{"compound": "Ni2In-type SrH2", "method": "HSEsol", "enthalpy of formation [eV per atom]": -0.61, "measured": "SrH2 (distorted PbCl2 type, Pnma): formation enthalpy -0.611 eV/atom"}
{"compound": "potassium thallium chloride K2TlCl3", "space_group": "#65", "method": "r2SCAN+rVV10", "volume per atom [Å3/atom]": 26.5}
{"compound": "Pt3Hg intermetallic", "space_group": "#139", "method": "r2SCAN", "volume per atom [Å3/atom]": 16.4}
{"compound": "sodium thallium osmium oxide Na3Tl2OsO6", "space_group": "#12", "method": "r2SCAN", "largest atomic magnetic moment [μ_B]": 0.50, "magnetisation μ0M [T]": 0.07, "abs(P(EF)) [%]": 100, "magnetic energy difference ΔE = E_other − EFM (lowest-energy other order) [meV per magnetic atom]": 17}
{"compound": "cesium hafnium phosphide Cs2HfP2", "space_group": "#72", "method": "PBE", "D_calc [g/cc]": 4.40, "formation energy ΔEcp relative to the most competing phases [meV/atom]": -12, "cohesion energy [eV per atom]": 3.67}
{"compound": "LuHgSn intermetallic", "space_group": "#189", "method": "r2SCAN", "magnetization M [μB per atom]": 0.00}
{"compound": "zinc beryllium molybdenum nitride Zn2BeMoN4", "space_group": "#7", "method": "HSE06", "computed Eg^dir [eV]": 3.47}
{"compound": "cobalt beryllium boride Co3Be4B3", "space_group": "#186", "method": "PBE", "magnetization M [μB per atom]": 0.00}
{"compound": "Li5La6O6I13", "space_group": "#8", "method": "HSE06", "computed band gap [eV]": 2.36}
{"compound": "V2SIBr", "space_group": "#10", "system": "transition: Néel", "method": "r2SCAN+rVV10 fit to orders, Monte Carlo", "antiferromagnetic ordering temperature T_N by total-energy mapping [K]": 523}
{"compound": "LaPtAl intermetallic", "space_group": "#14", "method": "r2SCAN", "enthalpy of formation [eV per atom]": -1.04}
{"compound": "manganese fluoride MnF2", "space_group": "#162", "method": "r2SCAN+U", "volume per atom [Å3/atom]": 12.9, "measured": "MnF2 (P42/mnm): volume 13.10 Å³/atom (diffraction)"}
{"compound": "AlPO4", "space_group": "#8", "method": "PBE", "computed Eg^dir [eV]": 5.57}
{"compound": "CdGeO3", "space_group": "#15", "method": "HSE06", "computed band gap [eV]": 3.32}
{"compound": "calcium zirconium nitride CaZrN2", "space_group": "#166", "method": "AFQMC on the volume (against r2SCAN)", "volume correction ΔV/V from AFQMC [%]": -0.2}
{"compound": "lithium nickel iron oxide LiNi2FeO4", "space_group": "#65", "method": "r2SCAN+U", "magnetization M [μB per atom]": 0.62}
{"compound": "chromium iron germanide Cr2Fe3Ge2", "space_group": "#160", "method": "r2SCAN", "D_calc [g/cc]": 7.41, "formation energy ΔEcp relative to the most competing phases [meV/atom]": 83, "cohesion energy [eV per atom]": 4.07, "density of states at the Fermi energy [per eV per atom]": 0.32}
{"compound": "Zr3O", "space_group": "Cmmm", "method": "r2SCAN", "volume per atom [Å3/atom]": 17.8, "measured": "Zr3O (R-3c): volume 17.83 Å³/atom (diffraction)"}
{"compound": "cesium silver iron telluride CsAgFe2Te4", "space_group": "#3", "method": "r2SCAN+rVV10", "largest atomic magnetic moment [μ_B]": 3.40, "magnetisation μ0M [T]": 0.00, "magnetic energy difference ΔE = E_other − EFM (lowest-energy other order) [meV per magnetic atom]": -302}
{"compound": "TiTaFe3Al intermetallic", "space_group": "#186", "method": "r2SCAN", "volume per atom [Å3/atom]": 13.5}
{"compound": "nickel tin germanide Ni2SnGe", "space_group": "#31", "method": "r2SCAN", "enthalpy of formation [eV per atom]": -0.19}
{"compound": "strontium lanthanum iron oxide SrLa2FeO5", "space_group": "#140", "method": "PBE", "volume per atom [Å3/atom]": 15.1}
{"compound": "H3IO2", "space_group": "#4", "method": "r2SCAN+D4", "D_calc [g/cc]": 2.99, "formation energy ΔEcp relative to the most competing phases [meV/atom]": 60}
{"compound": "barium zirconium fluoride BaZrF6", "space_group": "#63", "method": "PBE", "magnetization M [μB per atom]": 0.00}